First-principles data

Within r²SCAN, a (120) slab of ordered Hg0.25Zn0.75O in Pmn21 is found to have a surface energy per unit area of 0.9 J/m^2.

A (10-14) slab of Ni3GaTe2 in P63/mmc (spin-restricted) was studied in r2SCAN+rVV10, where its surface energy per unit area equals 0.6 J/m^2.

A (111) slab of Nb3Ir4In2Sb3 in P-43m was studied in r2SCAN+rVV10, where its surface energy per unit area equals 1.8 J/m^2.

MnTiSe2 in P-6m2 was studied in r²SCAN, where its volume per atom equals 19 Å³/atom.

B5CN4 in C2/m was studied in r²SCAN, where its volume per atom equals 9 Å³/atom.

Ti5Si3 in P63/mcm was studied in r²SCAN, where its volume per atom equals 15 Å³/atom. In experiments on it, the volume is 15.57 Å³/atom (diffraction).

Na2NiO2 in Cmc21 was studied in r2SCAN+U, where its compression modulus equals 83 GPa.

MnFeNi6 in P4/mmm was studied in r²SCAN, where its magnetization M equals 1.4 μ_B/atom.

Na2S5 in Pnma was studied in DD-r2SCANH, where its computed energy band gap equals 3.6 eV.

Within r2SCAN+rVV10, AlHf4Se4S4 in F-43m is found to have a difference in reflectivity between polarization directions at a wavelength of 555 nm of 0 points.

RbCrV3O8 in Cm (temperature: 300) was studied in Boltzmann equation in the hybrid HSE06, where its phonon ⟨Γ/ω⟩ at 300 K (HSE06, BTE) equals 3.50 % and its fractional contribution of the wave-like channel to κph at T = 300 K (BTE, HSE06 force constants) equals 6.66 %.

A (102) slab of YTa3O9 in P21/m was studied in r²SCAN, where its surface energy per unit area equals 1.1 J/m^2.